At the RPBE level, Bi2CdS4 (space group C2/m) shows a volume per atom of 28.4 Å3/atom. According to PBE+D3, V2AlC MAX phase (space group P63/mmc, #194) (remark: without LO-TO splitting) has a maximum zone-center phonon frequency (no LO-TO splitting) of 719 cm^-1. At the vdW-DF3-opt2 level, rock-salt RbF shows a C33 of 68.4 GPa, a C44 of 9.8 GPa and a C66 of 9.8 GPa. As measured, it has a C44 of 9.3 GPa (NaCl type, single crystal, 298 K). According to PBE, NaMnF3 (space group Pnma, #62) has a C33 of 88.2 GPa, a C44 of 20.9 GPa and a C66 of 24.5 GPa. According to PBE+D3, pyrite-type MnTe2 (space group Pa-3) (remark: D3 may have made this false; in its own antiferromagnetic order) has a net magnetization of 0.00 μB per atom. According to LDA, beta-PbF2 has a zone-center TO phonon frequency of 126 cm^-1. When it is measured, the zone-centre TO phonon is 102 cm⁻¹ (fluorite, 298 K). According to OFR2, ZnBr2 (space group I41/acd) has a lattice parameter a of 11.319 angstrom and a unit cell dimension c of 21.612 angstrom. Measurements on it find a = 11.389, c = 21.773 Å (diffraction). At the HSE06+D3 level, zinc-blende GaP (space group F-43m) shows a zone-center TO phonon frequency of 378 cm^-1. When it is measured, the zone-centre TO phonon is 367 cm⁻¹ (given as lowest phonon mode).